DFT results

When the (010) surface of Ti3InN (space group C2/m) (6.2 Å film) is calculated with HSE, the calculated band gap is 0.00 eV.
When tetragonal ScNbO4 (space group I4_1/a) is calculated with DFT-LDA, the calculated band gap is 3.30 eV. When ScNbO4 (P2/c) is measured, the optical gap is 4.8 eV (from a fit with excitons, not a Tauc plot, at room temperature, by diffuse reflectance, on a powder).